First-principles data

optB86b-vdW run on GaPt2CaGe (space group I4mm, no. 107) finished: volume = 18.6 Å³ per atom
vdW-DF-C09 run on GaNi2V (space group P4/mmm, no. 123) finished: energy of formation = -0.26 eV per atom
DFT (LDA) run on SnMgPSb (space group I2_12_12_1, no. 24) finished: hole mass (harmonic mean over directions) = 0.152 m_e
DFT-PBEsol run on RuW3N4 (space group P-3m1, no. 164) finished: density = 14.81 g/cm³, mean distance to the nearest neighbour = 2.138 Å, lattice constant a = 2.840 Å, lattice constant c = 11.37 Å, mean distance from the W site to its 6 nearest neighbours = 2.150 Å
PET-OMat-S (machine-learned potential) run on Hg2CdBeTe4 (space group I-4, no. 82) finished: volume = 32.5 Å³ per atom
RPA@r2SCAN run on SrO2 (space group Immm, no. 71) finished: energy of formation = -2.16 eV per atom [lab value: SrO2 (I4/mmm): formation enthalpy = -633.6 kJ/mol, or -2.189 eV/atom (298 K, Kubaschewski thermochemical tables)]
DFT (LDA) run on PbIn2CaCl6 (space group R3, no. 146) finished: calculated smallest direct gap = 3.284 eV
DFT-PBEsol run on SrClBr (space group R-3m), on the lattice of BaClBr finished: lowest optical phonon at the zone centre (negative if imaginary) = 48.10 cm⁻¹
PET-MAD-S 1.6 (machine-learned potential) run on Al4Ag (space group C2/m, no. 12) finished: energy of formation = 0.00 eV per atom
DFT (LDA) run on Pt5CdP (space group P4/mmm, no. 123) finished: density of states within about 0.2 eV of the Fermi level = 0.440 states/eV per atom
BEEF-vdW run on Sr2YNbO6 (space group C2/m) finished: volume = 14.6 Å³ per atom [lab value: Sr2YNbO6 (P21/c): volume = 14.05 Å³/atom (293 K, diffraction)]
DFT-r2SCAN run on SnCaS2 (space group P4/mmm, no. 123), -3% (001) biaxial strain finished: volume = 22.7 Å³ per atom